At the r2SCAN+D3(BJ) level, stibnite Sb2S3 shows a lattice constant a of 11.44 Å, a lattice constant b of 3.834 Å, a lattice constant c of 11.16 Å, a density of 4.610 g/cm³, a mean distance to the nearest neighbour of 2.506 Å and a mean distance from Sb to its 3 nearest neighbours of 2.571 Å. When Sb2S3 (Pnma) is measured, a = 11.299, b = 3.828, c = 11.214 Å (173 K, diffraction, on the paper's own axes) and the density is 4.6 g/cm³ (orthorhombic). At the N12 level, HfCu2Tl2S4 (C2/m) (remark: doubtful: it includes the strain energy of another functional's geometry) shows an energy of formation of -0.7 eV per atom. At the SOGGA level, the v(Th) (q = 0) defect (6-fold site) in Th3N4 (R-3m) (28-atom cell, N-rich growth conditions) shows a defect formation energy of 5.7 eV. According to r²SCAN, Ta substituting for Ge in kesterite Cu2ZnGeS4 (I-4) (1 in 4) has a substitution energy of -0.6 eV. At the r2SCAN+SOC level, the Sn(Si) defect (site 1 of 3) in Ni2PtSi3 (R3m) (1/12 substitution) shows a substitution energy of 0.5 eV. At the r2SCAN+rVV10+SOC level, the Ta(Ca) defect in Sn2Rh3Ca (P6mm) (1/6 substitution) shows a substitution energy of 2.0 eV. At the PET-OMAD-S (machine-learned potential) level, the Va(C) (q = 0) defect (next to 3 Hf and 3 V) in Al2V3HfC2 (P3m1) (32-atom cell, μ_i = μ_i(pure element)) shows a defect formation energy of 2.6 eV. At the PET-OMat-S (machine-learned potential) level, AlFe2 (I41/amd) (remark: doubtful: the cell is unstable against strain in DFT) shows a shear modulus (Hill average) of 39.90 GPa, a Young's modulus (Hill average) of 109.1 GPa, an elastic constant C11 of 142.1 GPa, an elastic constant C12 of 136.7 GPa, an elastic constant C13 of 126.1 GPa and an elastic constant C33 of 169.9 GPa.